Simulation summary

1. Cr3Si-type Mo3Si: PET-OMAD-S (machine-learned potential) lowest zone-center optical phonon frequency (negative if imaginary) 148.6 cm-1
2. rock-salt ScP, at 8 GPa: DFT (PBEsol) volume 16.9 Å³/atom; vs observed: ScP (Fm-3m) at ambient pressure: volume = 18.74 Å³/atom (diffraction)
3. cristobalite-like BPO4, +3% equibiaxial strain in (100): DFT (PBEsol) E(ε) − E(0) 11.04 meV/atom, mean in-plane normal stress in the tension-positive convention 5.530 GPa
4. ScSe (Fm-3m), using the ScS cell parameters: DFT (r2SCAN) density of states within about 0.2 eV of the Fermi energy 0.482 states/eV per atom, average band velocity magnitude at E_F 7.832 10⁵ m/s, Drude plasma energy ħω_p averaged over directions 6.759 eV, direction-averaged ρλ 8.850 10⁻¹⁶ Ω m²
5. HfRuNiSi2 (I-4m2): DFT (PBE) volume 14.5 Å³/atom
6. Ta3Ru2Ti (P4/mmm): DFT (r2SCAN) E_form -0.32 eV per atom
7. AlB2-type MgB2, at 10 GPa: DFT (r2SCAN) in-plane ρλ product 8.311 10⁻¹⁶ Ω m², c-axis resistivity–mean free path product 10.25 10⁻¹⁶ Ω m²
8. rock-salt InSe (Fm-3m): DFT (PBEsol) (remark: without LO-TO splitting) ω_max(Γ) 101 cm-1; vs observed: InSe (gamma (layered), R3m): highest zone-centre phonon = 227 cm⁻¹ (Raman)
9. Na (Im-3m): DFT (r2SCAN) volume 37.7 Å³/atom; vs observed: volume = 37.98 Å³/atom (78 K, diffraction)
10. Li3Sb (Fm-3m): MS2 m_e* 0.36 m_0
11. rhombohedral Al4C3, at 10 GPa: DFT (PBEsol) directional harmonic mean hole mass ⟨1/m_h*⟩⁻¹ 0.782 m_0, shear modulus (VRH average) 123.0 GPa, polycrystalline Young's modulus (Hill) 307.1 GPa, stiffness matrix element C11 383.7 GPa, stiffness matrix element C12 159.1 GPa
12. Li2CaSiO4 (I-42m): DFT (PBEsol) volume 10.2 Å³/atom; vs observed: volume = 10.33 Å³/atom (diffraction)
13. HfMoCN (P3m1): DFT (PBEsol) K_0 297 GPa
14. hexagonal La2O2S (P-3m1): DFT (PBE) volume 20.1 Å³/atom; vs observed: volume = 19.70 Å³/atom (diffraction)
15. rock-salt NaCl (Fm-3m): DFT (PBEsol) stiffness matrix element C44 11.93 GPa, Poisson's ratio (Voigt–Reuss–Hill average) 0.254, speed of sound (longitudinal, polycrystalline) 4.581 km s⁻¹, aggregate shear-wave velocity V_S 2.631 km s⁻¹, Θ_D (elastic) 310.1 K; vs observed: C44 = 12.6 GPa (single crystal, 298 K, adiabatic), Poisson's ratio = 0.255 (isotropic average of measured elastic constants), longitudinal speed of sound = 4.539 km/s (rock salt, 295 K, Hill average of measured single-crystal constants, ultrasonic pulse), transverse speed of sound = 2.7 km/s (298 K), Debye temperature = 281 K (representative value)
16. Nb3CN2 (I4/mmm): optB88-vdW density of states within about 0.2 eV of the Fermi energy 0.449 states/eV per atom
17. In2AlAs3 (I-4m2): DFT (PBEsol) shear modulus (VRH average) 30.27 GPa, polycrystalline Young's modulus (Hill) 77.92 GPa, stiffness matrix element C11 108.5 GPa, stiffness matrix element C12 27.79 GPa, stiffness matrix element C13 47.55 GPa
18. LiLa (P4/mmm): DFT (PBEsol) (remark: doubtful: the cell and its end members may not have kept one structure) mixing energy relative to La and Li in the Fm-3m structure 169.8 meV/atom
19. osbornite (TiN): DFT (PBEsol) calculated bandgap 0.00 eV; vs observed: band gap = 0 eV (rock-salt (B1), a metal, no gap)
20. WMoCAl (P3m1): DFT (PBEsol) volume 12.9 Å³/atom
21. zinc-blende GaAs, -1.5% equibiaxial strain in (111): MS2 volume 22.0 Å³/atom; vs observed: unstrained GaAs (F-43m): volume = 22.59 Å³/atom (diffraction)
22. cubic CdTe: DFT-LDA directional harmonic mean hole mass ⟨1/m_h*⟩⁻¹ 0.123 m_0; vs observed: hole mass = 0.63 m_e (zincblende, 300 K)
23. Pt2Si (I4/mmm), at 8 GPa: DFT (PBEsol) change in cell volume -3.184 %
24. rock-salt SrTe, at 2 GPa: HSE06@PBE calculated bandgap 2.25 eV; vs observed: SrTe (Fm-3m) at ambient pressure: smallest direct gap = 3.6 eV (optical spectroscopy)
25. B1 YN: DFT (PBEsol) volume 14.3 Å³/atom; vs observed: volume = 14.50 Å³/atom (diffraction)
26. antifluorite Li2Se: PET-OMAD-S (machine-learned potential) volume 17.5 Å³/atom; vs observed: volume = 18.05 Å³/atom (diffraction)
27. InAl2N3 (P3m1): DFT (PBEsol) lowest zone-center optical phonon frequency (negative if imaginary) 105.2 cm-1, lattice thermal conductivity at room temperature, averaged over x, y and z 79.05 W/m-K, lattice contribution to the thermal conductivity normal to the c axis at room temperature 97.55 W/m-K, lattice thermal conductivity in the c direction at room temperature 42.03 W/m-K, κ_l,avg (300 K, no isotope scattering) 79.51 W/m-K
28. Y2MgB6 (R-3m): DFT (PBE) volume 11.4 Å³/atom
29. Au (Fm-3m): DFT-LDA stiffness matrix element C11 208.7 GPa, stiffness matrix element C12 182.6 GPa, stiffness matrix element C44 53.17 GPa, Poisson's ratio (Voigt–Reuss–Hill average) 0.424, speed of sound (longitudinal, polycrystalline) 3.455 km s⁻¹, aggregate shear-wave velocity V_S 1.252 km s⁻¹; vs observed: C11 = 186 GPa (fcc), C12 = 164 GPa (single crystal, 298 K, adiabatic), C44 = 42 GPa (fcc), Poisson's ratio = 0.42 (hard drawn), longitudinal speed of sound = 3.39 km/s, transverse speed of sound = 1.2 km/s (polycrystal, 295 K)
30. MgBe2N2 (P-3m1), -1% uniaxial strain along [0001]: DFT (PBEsol) lattice parameter along the a axis 2.953 Å, length of lattice vector c 5.030 Å, mass density 3.074 g/cc, avg. NN distance r_NN 1.857 Å, minimum first-shell distance around Be 1.771 Å, d_max from Be to its first coordination shell 1.775 Å; vs observed: unstrained MgBe2N2 (P-3m1): a = 2.955, c = 5.088 Å (diffraction)
31. fluorite-type SrCl2 (Fm-3m): DFT (PBEsol) (remark: without LO-TO splitting) ω_max(Γ) 182 cm-1
32. Al3PSb2 (P3m1): GW (G0W0@LDA) calculated bandgap 0.51 eV